1. orthorhombic AlGaPN (No. 25), neutral interstitial Al, pure-element reservoirs, 32-atom supercell: DFT (PBEsol) formation enthalpy 1.71 eV
2. coesite (SiO2) (C2/c), neutral O vacancy (site 3 of 5), 24-atom cell: DFT (r2SCAN) mean radial displacement of the defect's first coordination shell (positive outward) -0.213 angstrom, greatest distance moved by any host atom 0.220 angstrom
3. TiNbAl6 (C2/m), Ga substituting for Al (next to 8 Al, 1 Nb and 3 Ti), 1 in 18: PW91 mean density of states in a window of roughly ±0.4 eV centred on EF 0.324 states/eV per atom
4. trigonal Zn2MgS3 (No. 156), neutral interstitial S, pure-element reservoirs, 24-atom supercell: DFT (PBEsol) formation enthalpy 1.72 eV
5. orthorhombic ordered Zr0.5Ti0.5Si(100) (No. 31), film 5.5 angstroms in thickness: DFT (PBE) vacuum work function 3.87 eV
6. rhombohedral AlNaSSe(11-20) (No. 160), film 16.2 angstroms in thickness: PBE0@PBE conduction band minimum below the vacuum level 2.29 eV
7. Li2CO3 (C2/m): DFT (PBE) cell volume per atom 9.4 A^3/atom [measured: Li2CO3 (C2/c): volume 9.73 Å³/atom (diffraction)]
8. rhombohedral ordered Hf0.4Zr0.2Ti0.4N (No. 166): PET-OMat-S (machine-learned potential) elastic tensor component C44 166.4 GPa, Poisson's ratio (Hill) 0.259
9. ZrV2Si6 (C222): MACE-MPA-0 (machine-learned potential) cell volume per atom 13.9 A^3/atom
10. BaCaSn2O6 (Fm-3m): rigid-ion Morse (force field) modulus of rigidity (Hill average) 93.44 GPa, Hill Young's modulus EH 233.6 GPa, highest zone-center phonon frequency of the computed cell 874.1 cm-1, Poisson's ratio (Hill) 0.250, polycrystalline P-wave velocity 6.687 km/s, transverse sound velocity vt of the polycrystalline aggregate 3.860 km/s
11. MoS2, sheet: DFT-LDA IP 6.18 eV
12. Ga4Al2P3SbAs2 (Cm): HSE06@PBE computed band gap 1.26 eV
13. TlNaF2 (R-3m), Zn substituting for Na, 1 in 7: DFT (PBEsol) lattice constant a 3.390 angstrom, c lattice constant 19.20 angstrom, mean dopant-site bond length (CN = 6) 2.058 angstrom, ΔV_atom/V_atom -1.935 %
14. hexagonal CdCaGeP2(11-20) (No. 186), film 5.9 angstroms in thickness: DFT (PBE) conduction band minimum below the vacuum level 4.59 eV
15. trigonal ordered InP0.5Sb0.5 (No. 156), neutral Sb-on-In antisite (next to 1 P and 3 Sb), supercell of 36 atoms: DFT (PBE) (remark: doubtful) net spin magnetization integrated over the cell 0.498 Bohr magnetons, maximum local spin moment 0.076 Bohr magnetons
16. monoclinic ordered YTa0.5Nb0.5O4 (No. 5), Zr incorporated on the Y sublattice (site 2 of 2), 1/4 substitution: DFT (PBE) net spin magnetization integrated over the cell 1 Bohr magnetons, maximum local spin moment 0.307 Bohr magnetons
17. trigonal Mo2ZrO8 (No. 164), 2D slab, 2 monolayers: PBE+D3(BJ) IP 8.82 eV
18. orthorhombic Ta2O5 (No. 59): RPBE (remark: doubtful: it includes the strain energy of another functional's geometry) heat of formation -2.68 eV/atom [measured: Ta2O5 (β): formation enthalpy -489 kcal/mol, or -3.029 eV/atom (powder, 298.15 K, combustion bomb calorimetry)]
19. tetragonal ordered Si0.5Ge0.25Sn0.25 (No. 115), neutral Li interstitial, pure-element reservoirs, 32-atom supercell: BLYP (remark: doubtful: it includes the strain energy of another functional's geometry) formation enthalpy 0.52 eV
20. rhombohedral PtPdTe2(11-20) (No. 160), film 4.0 angstroms in thickness: PW91 conduction band minimum below the vacuum level 4.99 eV
21. cubic La2O3: HSE06+D3(BJ) computed max. energy gap near EF 4.925 eV, computed HOMO-LUMO gap 4.925 eV [measured: La2O3 (C-form, Ia-3): optical gap 5.6 eV (film, onset of strong absorption, UV absorption edge)]
22. NiSi2P3, (010) film, about 11 Å thick (on the ordered crystal's own axes), with As for the outermost P: rev-vdW-DF2 mean density of states in a window of roughly ±0.2 eV centred on EF 0.420 states/eV per atom
23. monoclinic NbTaO5(010) (No. 11), film 9.6 angstroms in thickness: HSE06@PBE computed band gap 4.07 eV
24. GeSiN2O (P21): DFT (PBE) cell volume per atom 13.2 A^3/atom